[DFT-PBE] Al3As2Sb (I-4m2): atomic volume = 25.6 Å3/atom
[DFT-PBE] orthorhombic Al1 O2 Rb1 (Pna2_1), -3% biaxial strain in the (001) plane: electron band mass = 0.39 m0
[PET-OMAD-S (machine-learned potential)] rhombohedral ordered Ge0.5Si0.5C (R3m), -1% biaxial strain in the (11-20) plane: energy relative to the unstrained structure = 3.407 meV atom⁻¹, mean biaxial stress (tension positive) = -4.964 GPa
[DFT-PBEsol] trigonal ordered Ga0.875Al0.125N (P3m1), -1% biaxial strain in the (0001) plane: out-of-plane strain ε⊥ for the (0001) orientation = 0.487 %
[rigid-ion Morse (force field)] tetragonal ordered Sn0.25Si0.75O2 (P-4m2) (remark: without LO-TO splitting): maximum zone-center phonon frequency (no LO-TO splitting) = 1081 cm^-1
[DFT-PBEsol] Fe3Ni3Si2 (Pmmm), -1% biaxial strain in the (100) plane: electronic density of states near the Fermi level (within about 0.2 eV) = 0.676 states/eV per atom, degree of spin polarisation around EF = -58.47 %, maximum atom-resolved spin moment = 2.058 Bohr magnetons
[PW91] 4H-Ge (P63/mmc), +2% biaxial strain in the (0001) plane: lowest optical phonon frequency at Γ (imaginary shown as negative) = 45.96 cm^-1
[r²SCAN+rVV10] rhombohedral Bi1 Na1 O6 Zr2 (R3): electron band mass = 0.65 m0
[DFT-PBE] trigonal Al2 As3 Ga1 (P3m1) (remark: doubtful: it includes the strain energy of another functional's geometry): formation enthalpy = -0.43 eV per atom
[DFT-PBEsol] TaNbP4 (Cm), +1.5% uniaxial strain along [100]: calculated band gap Eg = 0.00 eV
[PET-MAD-S 1.6 (machine-learned potential)] trigonal B1 Ga1 P2 (P3m1): VRH shear modulus G = 80.83 GPa, E_VRH = 195.5 GPa, elastic stiffness c11 = 212.5 GPa, elastic stiffness c12 = 56.00 GPa, elastic stiffness c13 = 44.28 GPa, elastic stiffness c33 = 305.4 GPa
[PET-OMat-S (machine-learned potential)] monoclinic Ag1 In5 Te8 (C2): atomic volume = 37.1 Å3/atom
[DFT-r2SCAN] rhombohedral As1 Sb1 (R3m), +1.5% shear strain between [11-20] and [0001]: mean distance to the closest neighbouring atom = 2.725 angstrom, shortest As nearest-neighbour distance = 2.725 angstrom, d_max from As to its first coordination shell = 2.736 angstrom
[DFT-PBE] orthorhombic Ge1 Mo1 Si1 Zr1 (Pmmm): calculated band gap Eg = 0.00 eV
[DFT-PBE] trigonal Al1 N3 Sc2 (P-3m1), -1.2% uniaxial strain along [0001]: atomic volume = 10.4 Å3/atom
[DFT-PBE] monoclinic O5 Ta1 V1 (Pm), at 6 GPa: electron band mass = 1.24 m0
[DFT-PBE] wurtzite CdTe (P6_3mc), -1.5% uniaxial strain along [0001]: atomic volume = 36.0 Å3/atom; vs expt.: unstrained CdTe (F-43m): volume = 34.01 Å³/atom (diffraction)
[DFT-PBE] half-Heusler TiNiSb: electronic density of states near the Fermi level (within about 0.2 eV) = 1.127 states/eV per atom, ⟨vF⟩ = 2.392 10⁵ m/s, VRH shear modulus G = 57.46 GPa, E_VRH = 149.5 GPa, elastic stiffness c11 = 201.5 GPa, elastic stiffness c12 = 87.16 GPa
[PBEsol+D3] SiC (P63/mmc) (remark: doubtful: it includes the strain energy of another functional's geometry): energy per atom referenced to the P3m1 structure = 720.4 meV atom⁻¹
[DFT-PBE] rhombohedral Zn (R-3m) (remark: doubtful: the cell is unstable against strain in DFT): elastic stiffness c11 = 109.7 GPa, elastic stiffness c12 = 60.18 GPa, elastic stiffness c13 = 46.19 GPa, elastic stiffness c33 = 57.28 GPa, elastic stiffness c44 = -11.31 GPa
[PET-OMAD-S (machine-learned potential)] trigonal Al1 As4 Ga1 In4 Sb2 (P3m1), -2.4% uniaxial strain along [1-100]: atomic volume = 28.1 Å3/atom
[PET-MAD-S 1.6 (machine-learned potential)] ordered In0.5Ga0.5S, sheet, +1% biaxial strain in its plane: lowest optical phonon frequency at Γ (imaginary shown as negative) = 53.36 cm^-1
[GW (G0W0 from PBE)] ScAlN2 (P4/mmm): calculated lowest direct band-gap energy E_dir = 1.625 eV
[DFT-r2SCAN] B2 AgMg (Pm-3m): atomic volume = 18.0 Å3/atom; vs expt.: volume = 18.16 Å³/atom (diffraction)
[SevenNet-l3i5 (machine-learned potential)] Mn3Fe3Ge2 (R-3m): lowest optical phonon frequency at Γ (imaginary shown as negative) = 84.13 cm^-1
[revPBE] B2 W0.5Mo0.5, at 6 GPa: electronic density of states near the Fermi level (within about 0.2 eV) = 0.503 states/eV per atom, ⟨vF⟩ = 6.542 10⁵ m/s
[DFT-PBEsol] hexagonal ordered Ge1.5Si1.5N4 (P-6), +2% biaxial strain in the (0001) plane: energy relative to the unstrained structure = 12.75 meV atom⁻¹, mean biaxial stress (tension positive) = 8.859 GPa
[DFT-PBEsol] rhombohedral ordered AlP0.6As0.4 (R3m), +4.5% biaxial strain in the (0001) plane: atomic volume = 22.9 Å3/atom
[DFT (LDA)] hexagonal Cr1 Se2 (P6_3/mmc), -1% biaxial strain in the (0001) plane: energy relative to the unstrained structure = 2.597 meV atom⁻¹, mean biaxial stress (tension positive) = -2.354 GPa
[EAM (force field)] cubic Co3 Fe4 Ni1 (Im-3m): atomic volume = 11.4 Å3/atom
[SevenNet-0 (machine-learned potential)] rhombohedral Al2 O6 Pb1 Sn1 (R32): formation enthalpy = -2.00 eV per atom
[DFT-PBEsol] orthorhombic Al3 Co1 Cu1 Ni1 (Cmcm), at 9 GPa: atomic volume = 11.5 Å3/atom